Within DFT-PBE, NaCl-type lanthanum arsenide is found to have a lattice constant a of 6.195 Å, a density of 5.973 g/cm³, a mean distance to the nearest neighbour of 3.098 Å, a shortest distance from As to its first shell of neighbours of 3.098 Å and a longest distance from As to its first shell of neighbours of 3.098 Å. When it is measured, a = 6.137 Å (NaCl type).
Within DFT-PBE, tetragonal KNaHI (P4mm) is found to have a lattice constant a of 4.275 Å, a lattice constant c of 7.189 Å, a density of 2.401 g/cm³ and a mean distance to the nearest neighbour of 2.656 Å.
V2Al5 (P4/mbm) (-0.5% biaxial strain in the (001) plane) was studied in DFT-PBEsol, where its lattice constant a equals 8.907 Å, its lattice constant c equals 2.698 Å, its density equals 3.674 g/cm³, its mean distance to the nearest neighbour equals 2.652 Å, its shortest distance from Al to its first shell of neighbours equals 2.633 Å and its longest distance from Al to its first shell of neighbours equals 2.914 Å.
Within DFT-PBEsol, Y2Pt2SiTe (R3m) is found to have a lattice constant a of 4.527 Å, a lattice constant c of 22.48 Å, a density of 9.036 g/cm³ and a mean distance to the nearest neighbour of 2.700 Å.
Within DFT-PBE, tetragonal NdCo2Si3 (I4/mmm) is found to have a lattice constant a of 3.976 Å and a lattice constant c of 23.95 Å.
Within rev-vdW-DF2, monoclinic MgGeO2 (C2/m) (at 20 GPa) is found to have a lattice constant a of 4.142 Å, a lattice constant b of 4.075 Å, a lattice constant c of 9.684 Å, a density of 5.254 g/cm³, a mean distance to the nearest neighbour of 1.990 Å and a shortest distance from Mg to its first shell of neighbours of 2.038 Å.
rhombohedral ordered Mg0.4Zn0.6O (R3m) (at 4 GPa) was studied in DFT-PBE, where its lattice constant a equals 3.239 Å, its lattice constant c equals 39.42 Å, its density equals 4.518 g/cm³, its mean distance to the nearest neighbour equals 1.974 Å, its shortest distance from Mg to its first shell of neighbours equals 1.965 Å and its longest distance from Mg to its first shell of neighbours equals 1.971 Å.
Ga3AlAs4 (Amm2) (at 4 GPa) was studied in DFT-PBE, where its lattice constant a equals 4.003 Å, its lattice constant b equals 7.999 Å, its lattice constant c equals 11.29 Å, its density equals 4.921 g/cm³, its mean distance to the nearest neighbour equals 2.445 Å and its shortest distance from Al to its first shell of neighbours equals 2.439 Å.
Within DFT-PBE, ilmenite-type MnNiO3 is found to have a lattice constant a of 4.909 Å, a lattice constant c of 13.59 Å, a density of 5.681 g/cm³ and a mean distance to the nearest neighbour of 1.901 Å. When MnNiO3 (R-3) is measured, a = 4.905 Å (ilmenite, 298 K).
TiVO4 (P-421m) (-3% uniaxial strain along [110]) was studied in DFT-PBEsol, where its lattice constant a equals 4.495 Å, its lattice constant c equals 5.864 Å, its density equals 4.566 g/cm³, its mean distance to the nearest neighbour equals 1.856 Å, its shortest distance from V to its first shell of neighbours equals 1.796 Å and its longest distance from V to its first shell of neighbours equals 2.036 Å.
Within DFT-PBE, hcp cadmium (P63/mmc) is found to have a lattice constant a of 3.035 Å, a lattice constant c of 5.692 Å, a density of 8.220 g/cm³, a mean distance to the nearest neighbour of 3.035 Å, a shortest distance from Cd to its first shell of neighbours of 3.035 Å and a longest distance from Cd to its first shell of neighbours of 3.342 Å. In the lab, it shows a = 3, c = 5.6 Å (hexagonal) and a density of 8.65 g/cm³ (hexagonal, 298 K).
monoclinic Au10CdSn (C2) (biaxial ε∥ = -1.5%, (001) plane) was studied in DFT-PBEsol, where its lattice constant a equals 9.849 Å, its lattice constant b equals 5.068 Å, its lattice constant c equals 8.825 Å, its density equals 17.24 g/cm³, its mean distance to the nearest neighbour equals 2.875 Å and its shortest distance from Cd to its first shell of neighbours equals 2.878 Å.
Within DFT-PBEsol, Ni4GeSi3 (Pm) (-1% biaxial strain in the (001) plane) is found to have a lattice constant a of 5.129 Å, a lattice constant b of 3.325 Å, a lattice constant c of 5.648 Å, a density of 6.752 g/cm³, a mean distance to the nearest neighbour of 2.272 Å and a shortest distance from Ge to its first shell of neighbours of 2.316 Å.
Within DFT-PBE, monoclinic ordered InP0.625As0.375 (Pm) (+0.8% uniaxial strain parallel to [100]) is found to have a lattice constant a of 7.049 Å, a lattice constant b of 8.514 Å, a lattice constant c of 7.373 Å, a density of 4.872 g/cm³, a mean distance to the nearest neighbour of 2.597 Å and a shortest distance from As to its first shell of neighbours of 2.650 Å.
Within DFT-PBE, NaCl-type lanthanum monoselenide is found to have a lattice constant a of 6.104 Å, a density of 6.362 g/cm³, a mean distance to the nearest neighbour of 3.052 Å, a shortest distance from La to its first shell of neighbours of 3.052 Å and a longest distance from La to its first shell of neighbours of 3.052 Å. When LaSe (Fm-3m) is measured, a = 6.067 Å (NaCl type (B1), powder, synchrotron x-ray diffraction).
hexagonal ErZn5 (P6/mmm) was studied in DFT-PBE, where its lattice constant a equals 5.344 Å, its lattice constant c equals 4.235 Å, its density equals 7.833 g/cm³, its mean distance to the nearest neighbour equals 2.698 Å, its shortest distance from Er to its first shell of neighbours equals 3.085 Å and its longest distance from Er to its first shell of neighbours equals 3.409 Å. In experiments on it, a = 5.388, c = 4.185 Å (diffraction).
rhombohedral NaAgClBr (R3m) was studied in DFT-PBE, where its lattice constant a equals 4.143 Å, its lattice constant c equals 19.69 Å, its density equals 4.191 g/cm³, its mean distance to the nearest neighbour equals 2.849 Å, its shortest distance from Br to its first shell of neighbours equals 2.869 Å and its longest distance from Br to its first shell of neighbours equals 3.028 Å.
Within DFT-PBE, cubic CuGaSi (F-43m) is found to have a lattice constant a of 5.812 Å, a density of 5.459 g/cm³ and a mean distance to the nearest neighbour of 2.517 Å.
orthorhombic ordered WGe0.6Si1.4 (Fmm2) (biaxial ε∥ = +2.25%, (001) plane) was studied in DFT-PBE, where its lattice constant a equals 4.722 Å, its lattice constant b equals 23.61 Å, its lattice constant c equals 7.926 Å, its density equals 10.03 g/cm³, its mean distance to the nearest neighbour equals 2.613 Å and its shortest distance from Ge to its first shell of neighbours equals 2.591 Å.
monoclinic In3GaP2As2 (Cm) (+1% uniaxial strain parallel to [010]) was studied in DFT (r2SCAN), where its lattice constant a equals 13.79 Å, its lattice constant b equals 4.207 Å, its lattice constant c equals 7.206 Å, its density equals 5.051 g/cm³, its mean distance to the nearest neighbour equals 2.488 Å and its shortest distance from In to its first shell of neighbours equals 2.550 Å.
monoclinic SiWO5 (Pm) (biaxial ε∥ = +0.5%, (001) plane) was studied in DFT-PBEsol, where its lattice constant a equals 5.029 Å, its lattice constant b equals 3.275 Å, its lattice constant c equals 6.269 Å, its density equals 5.076 g/cm³, its mean distance to the nearest neighbour equals 1.741 Å and its shortest distance from O to its first shell of neighbours equals 1.663 Å.
BiInSb2Te6 (Cm) (+1% uniaxial strain along [010]) was studied in PBE+D3(BJ), where its lattice constant a equals 20.03 Å, its lattice constant b equals 4.353 Å, its lattice constant c equals 7.361 Å, its density equals 6.964 g/cm³, its mean distance to the nearest neighbour equals 3.007 Å and its shortest distance from Sb to its first shell of neighbours equals 2.940 Å.
monoclinic PtNi6 (C2/m) (non-spin-polarized) was studied in DFT-PBEsol, where its lattice constant a equals 10.63 Å, its lattice constant b equals 2.564 Å, its lattice constant c equals 6.091 Å, its density equals 11.71 g/cm³ and its mean distance to the nearest neighbour equals 2.441 Å.
Within PBE+D3(BJ), monoclinic ScVAs3I3 (Pm) is found to have a lattice constant a of 5.606 Å, a lattice constant b of 3.732 Å, a lattice constant c of 10.93 Å, a density of 5.254 g/cm³, a mean distance to the nearest neighbour of 2.630 Å and a β of the conventional cell of 104.2 °.
orthorhombic silicon disulfide (Ibam) (biaxial ε∥ = +2.4%, (001) plane) was studied in PBE+D3(BJ), where its lattice constant a equals 5.537 Å, its lattice constant b equals 9.793 Å, its lattice constant c equals 5.526 Å, its density equals 2.044 g/cm³, its mean distance to the nearest neighbour equals 2.143 Å and its shortest distance from Si to its first shell of neighbours equals 2.143 Å. Measurements on SiS2 (Ibam) find a = 5.564 Å (structure determination, on the paper's own axes). Measurements on unstrained SiS2 (orthorhombic, Ibam) find a density of 2.02 g/cm³.
PdNi3Ge2Si2 (Pm) (at 10 GPa) was studied in DFT-PBEsol, where its lattice constant a equals 5.429 Å, its lattice constant b equals 3.213 Å, its lattice constant c equals 5.725 Å, its density equals 8.047 g/cm³, its mean distance to the nearest neighbour equals 2.307 Å and its shortest distance from Pd to its first shell of neighbours equals 2.416 Å.
Within DFT-PBE, rhombohedral PtNi2TeO6 (R3) (-1.6% uniaxial strain parallel to [11-20]) is found to have a lattice constant a of 5.348 Å, a lattice constant c of 14.11 Å, a density of 7.728 g/cm³, a mean distance to the nearest neighbour of 2.061 Å, a shortest distance from Ni to its first shell of neighbours of 2.044 Å and a longest distance from Ni to its first shell of neighbours of 2.154 Å.
La2PdCuSb4 (P-4m2) (-3% biaxial strain in the (001) plane) was studied in DFT-PBEsol, where its lattice constant a equals 4.284 Å, its lattice constant c equals 10.40 Å, its density equals 8.133 g/cm³, its mean distance to the nearest neighbour equals 2.884 Å, its shortest distance from Cu to its first shell of neighbours equals 2.650 Å and its longest distance from Cu to its first shell of neighbours equals 2.650 Å.
Within DFT-PBEsol, orthorhombic GaAlNP (Pmm2) (-0.75% uniaxial strain parallel to [100]) is found to have a lattice constant a of 3.462 Å, a lattice constant b of 3.530 Å, a lattice constant c of 4.917 Å, a density of 3.915 g/cm³, a mean distance to the nearest neighbour of 2.059 Å and a shortest distance from Al to its first shell of neighbours of 1.954 Å.
monoclinic Sn3Si2GeS12 (P2) (at 2.5 GPa) was studied in DFT-PBE, where its lattice constant a equals 7.143 Å, its lattice constant b equals 5.860 Å, its lattice constant c equals 10.14 Å, its density equals 3.401 g/cm³, its mean distance to the nearest neighbour equals 2.235 Å and its mean distance from the S site to its first shell of neighbours equals 2.451 Å.
Sb2O5 (P21/c) was studied in DFT (r2SCAN), where its lattice constant a equals 9.792 Å, its lattice constant b equals 4.848 Å, its lattice constant c equals 7.208 Å, its density equals 6.706 g/cm³, its mean distance to the nearest neighbour equals 1.939 Å and its β of the conventional cell equals 110.5 °. Experimentally, Sb2O5 (C2/c) has a density of 6.7 g/cm³.
Within DFT-PBE, CuGaS2 (P3m1) is found to have a lattice constant a of 3.800 Å, a lattice constant c of 6.228 Å, a density of 4.209 g/cm³, a mean distance to the nearest neighbour of 2.270 Å, a shortest distance from S to its first shell of neighbours of 2.228 Å and a longest distance from S to its first shell of neighbours of 2.422 Å. In experiments on CuGaS2 (chalcopyrite, I-42d), the density is 4.35 g/cm³.